Computed values

manganese metal (Fm3̄m), (111) facet, thickness t = 18.2 Å; RPBE (remark: doubtful); work function: 4.7 eV [experiment: Mn (I-43m): work function 3.83 eV (recommended value)]
TaNbC2 (R-3m), (11-20) surface, 7.9 Å film; DFT-r2SCAN; mean distance to the nearest neighbour: 2.142 Å; distance between the film's outermost nuclei: 6.305 Å; shortest distance between two atoms: 2.073 Å
Fe₂Li₂PAs (P4mm), Cr substituting for Fe (CrFe), substitution level 1/8; DFT-PBEsol; lattice constant a: 3.682 Å; lattice constant c: 6.020 Å; mean distance from the doped site to its 4 nearest neighbours: 2.319 Å; change in volume per atom: 0.642 %
ordered Mg₀.₈Zn₀.₂O, (100) thin film, thickness ≈ 9 Å, indexed as {211} in the underlying cubic cell, Sn substituted for the outermost Mg; DFT-HSE06; electron affinity: 4.4 eV
ordered In₀.₇₅Ga₀.₂₅P (P1), neutral In-on-Ga antisite defect (InGa), 32-atom supercell, referenced to the pure elements; DFT-PBEsol; formation energy: 0.3 eV
KNaH2 (P4/mmm); DFT-PBEsol; shear modulus (Hill average): 13.82 GPa; Young's modulus (Hill average): 33.05 GPa; energy of mixing from NaH and KH in the Fm-3m structure: 51.62 meV/atom; Poisson's ratio (Hill average): 0.196; longitudinal speed of sound in a polycrystal: 5.007 km/s; transverse speed of sound in a polycrystal: 3.080 km/s
wurtzite GaP (P63mc), (10-10) surface, 13.2 Å film; DFT (LDA); calculated band gap: 1.2 eV [experiment: GaP (P63mc): band gap 2.19 eV (nanostructure, film, 10 K, photoluminescence excitation)]
alpha-gallium, (010) facet, thickness t = 7.6 Å; DFT-PBEsol; work function: 4.4 eV [experiment: Ga (Cmce): work function 4.3 eV]
PbSiGe₂ (P3m1), (112̄0) facet, thickness t = 4.2 Å; DFT-PBEsol; ionization potential: 4.9 eV
MnBaGe (P4/nmm), (100) facet, thickness t = 7.9 Å; DFT (LDA) (remark: doubtful: this method may have relaxed the cell to another structure than the given one); surface energy: 0.8 J/m2
PtPd2NiSi2 (P-4m2), Ag substituting for Pt, 1 in 4; BLYP; density of states within about 0.4 eV of the Fermi level: 0.459 states/eV per atom
NaCl-type lutetium bismuthide, (001) facet, thickness t = 6.2 Å; DFT-PBE (remark: doubtful); density of states within about 0.2 eV of the Fermi level: 0.090 states/eV per atom
β-H₂CdO₂, two-dimensional (2D) nanosheet, 3 monolayers; PBE+D3(BJ) (remark: doubtful); hole mass (harmonic mean over directions): 1.101 m_e
SnHf₂SO₅, two-dimensional (2D) nanosheet; DFT-PBE (remark: doubtful); ionization potential: 5.9 eV
Zr2Ir (I4/mcm), (101) surface, 10.6 Å film; DFT-r2SCAN; density of states within about 0.2 eV of the Fermi level: 1.014 states/eV per atom
ordered InSe₀.₅S₀.₅ (Cm), two-dimensional (2D) nanosheet, 2 monolayers; PBE+D3(BJ); mean distance to the nearest neighbour: 2.578 Å; height between the outermost atoms: 13.69 Å; mean spacing of the layers: 8.218 Å